| Compound | Space group | Case | Theory | Remark | top zone-centre optical mode [cm^-1] | expt. |
|---|---|---|---|---|---|---|
| tetragonal Ti2Ni | I4/mmm, No. 139 | +2.4% biaxial strain in the (001) plane, other dimensions held | PBEsol | without LO-TO splitting | 307 | - |
| tetragonal Na2TlPS4 | I-42m, No. 121 | - | PET-OMat-S (machine-learned potential) | without LO-TO splitting | 511 | - |
| cubic Cs2AgBiBr6 | - | +1% biaxial strain in the (001) plane | r2SCAN | without LO-TO splitting | 172 | Cs2AgBiBr6 (Fm-3m): highest zone-centre phonon 177 cm⁻¹ (by Raman spectroscopy, on a single crystal) |
| tetragonal ordered Ti0.5Zr0.5SnBi | P4mm, No. 99 | - | PBEsol | without LO-TO splitting | 223 | - |
| rhombohedral In2Al5P7 | R3m, No. 160 | - | PET-MAD-S 1.6 (machine-learned potential) | without LO-TO splitting | 475 | - |
| tetragonal Sc2CoIn | P4/mmm, No. 123 | -1% biaxial strain in the (100) plane | PBEsol | without LO-TO splitting | 263 | - |
| tetragonal CuAuAgIn | P42/mmc, No. 131 | - | PBEsol | without LO-TO splitting | 168 | - |
| tetragonal LaNaOSe | P4/nmm, No. 129 | - | SevenNet-l3i5 (machine-learned potential) | without LO-TO splitting | 463 | - |
| CsMgAgSe2 | Cmme | - | optPBE-vdW | without LO-TO splitting | 327 | - |
| cubic Cs2RbAsF6 | Fm-3m, No. 225 | -0.8% uniaxial strain along [110] | PBEsol | without LO-TO splitting | 473 | - |
| LiNbO3-type ZnGeO3 | R3c | +2% uniaxial strain along [11-20] | PBEsol | without LO-TO splitting | 704 | - |
| cubic ReRuRhGe | F-43m, No. 216 | - | HSE12 | without LO-TO splitting | 157 | - |
| tetragonal BaMnGa2Ge | P4/mmm, No. 123 | +2.4% biaxial strain in the (100) plane, other dimensions held | MACE-MPA-0 (machine-learned potential) | without LO-TO splitting | 252 | - |
| orthorhombic NiInSn | Ima2, No. 46 | - | PBEsol | without LO-TO splitting | 201 | - |
| cubic YAlF6 | Fm-3m, No. 225 | - | PBEsol | without LO-TO splitting | 649 | - |
| tetragonal Sr2SiO4 | I4/mmm, No. 139 | - | vdW-DF3-opt2 | without LO-TO splitting | 612 | - |
| SrNi2Si2N | I4/mmm | +2% uniaxial strain along [100] | MACE-MPA-0 (machine-learned potential) | without LO-TO splitting | 707 | - |
| rhombohedral TiSnPtS6 | R3, No. 146 | +2.4% biaxial strain in the (0001) plane | vdW-DF-C09 | doubtful: the cells may differ in a second way, such as a distortion that only some of them made, so their differences needn't come from the stated change; without LO-TO splitting | 320 | - |
| cubic LuCu4Au | F-43m, No. 216 | - | PBEsol | without LO-TO splitting | 310 | - |
| trigonal ordered AgIn0.5Ga0.5O2 | P-3m1, No. 164 | - | PBEsol | without LO-TO splitting | 660 | - |
| Fe6Co4NiPd | C2/m | - | PBEsol | without LO-TO splitting | 319 | - |
| alpha-quartz GeO2 | P3121, No. 152 | +2.25% shear strain between [1-100] and [11-20] | r2SCAN | without LO-TO splitting | 945 | unstrained GeO2 (P3121): highest zone-centre phonon 960 cm⁻¹ (Raman) |
| Si2S3O | C2 | +3% biaxial strain in the (010) plane | PET-OMAD-S (machine-learned potential) | without LO-TO splitting | 926 | - |
| orthorhombic NbB | Pnma, No. 62 | - | PET-OMAD-S (machine-learned potential) | without LO-TO splitting | 610 | - |